| Formula | Space group | System | Theory | Remark | Formation energy [eV per atom] | experiment |
|---|---|---|---|---|---|---|
| Ba2HfO4 | I4/mmm | - | SevenNet-l3i5 (machine-learned potential) | - | -3.2 | - |
| In3Ga4P5As2 | Cm | - | r²SCAN | - | -0.4 | - |
| MgCdZr2Ni4In2 | Amm2 | - | PET-OMat-S (machine-learned potential) | - | -0.3 | - |
| ZnGeO3 | C2/m | - | MACE-MPA-0 (machine-learned potential) | - | -1.7 | - |
| Cd2HgZn2S5 | R3m | - | PET-MAD-S 1.6 (machine-learned potential) | - | -0.8 | - |
| ZrPtGe2 | Pmma | - | GGA-PBE | doubtful: it includes the strain energy of another functional's geometry | -0.6 | - |
| rock-salt SnTe | - | - | DFT-LDA | - | -0.3 | formation enthalpy = -59.4 kJ/mol |
| K2NaCl3 | P-3m1 | - | PET-MAD-S 1.6+D3(BJ) (machine-learned potential) | - | -2.3 | - |
| Au9HgSn2 | C2 | - | r²SCAN | - | 0.0 | - |
| ordered Cd0.6Zn0.4Te | Imm2 | - | r²SCAN | - | -0.6 | - |
| HfPtS2Te2 | Pm | - | SevenNet-0 (machine-learned potential) | doubtful: it includes the strain energy of another functional's geometry | -0.7 | - |
| MgSnCdZnO4 | Pmmm | - | r²SCAN | doubtful: it includes the strain energy of another functional's geometry | -1.5 | - |
| In2Ga2Sb3P | R3m | - | GGA-PBE | - | -0.1 | - |
| HfZrS2Se2 | Cm | - | DFT-LDA | doubtful: it includes the strain energy of another functional's geometry | -1.5 | - |
| La2O2Bi2SeS3 | - | two-dimensional (2D) nanosheet | GGA-PBE | - | -1.7 | - |
| Nb2W2S3Se4Te | Cm | - | MACE-MPA-0 (machine-learned potential) | doubtful: it includes the strain energy of another functional's geometry | -0.7 | - |
| InGaSSe | R3m | two-dimensional (2D) nanosheet, 1L | DFT-LDA | - | -0.6 | - |
| Ba2TiNbO6 | P4/mmm | - | GGA-PBEsol | - | -3.1 | - |
| Ta3VO10 | Pm | - | RPBE | doubtful: it includes the strain energy of another functional's geometry | -2.5 | - |
| ordered Hf0.5Zr0.5C | R-3m | - | GGA-PBE | doubtful: it includes the strain energy of another functional's geometry | -1.0 | - |
| roquesite (CuInS2) | - | - | MACE-MPA-0+D3(BJ) (machine-learned potential) | - | -0.5 | formation enthalpy = -221.7 kJ/mol |
| MoO3 | P4/nmm | - | r²SCAN | - | -2.0 | MoO3 (Pnma): formation enthalpy = -745.3 kJ/mol (298 K, Kubaschewski thermochemical tables) |
| PtCuSn2 | P-3m1 | - | GGA-PBEsol | - | -0.3 | - |
| BaCl2 | Pnma | - | DFT-LDA | - | -2.8 | formation enthalpy = -855 kJ/mol (298 K) |
| PtPd2NiSi3Ge | Pm | - | PET-OMat-S (machine-learned potential) | - | -0.5 | - |
| AlTaO4 | Pbcn | - | r²SCAN | - | -3.2 | - |
| ScGa2AlO6 | R3 | - | GGA-PBE | - | -2.5 | - |
| SrPd2BiP | I4mm | - | GGA-PBEsol | - | -0.7 | - |
| Cd3ZnTe3S | R3m | - | PET-MAD-S 1.6+D3(BJ) (machine-learned potential) | - | -0.6 | - |
| MgMoO4 | Cmcm | - | r²SCAN | doubtful: it includes the strain energy of another functional's geometry | -2.5 | MgMoO4 (C2/m): formation enthalpy = -1401.2 kJ/mol, or -2.4205 eV/atom (298 K) |
| B20 CoSi | - | - | GGA-PBE | doubtful: it includes the strain energy of another functional's geometry | -0.6 | formation enthalpy = -100.3 kJ/mol |
| NaO3 | I4/mcm | - | PBE+D3(BJ) | doubtful: it includes the strain energy of another functional's geometry | -0.6 | - |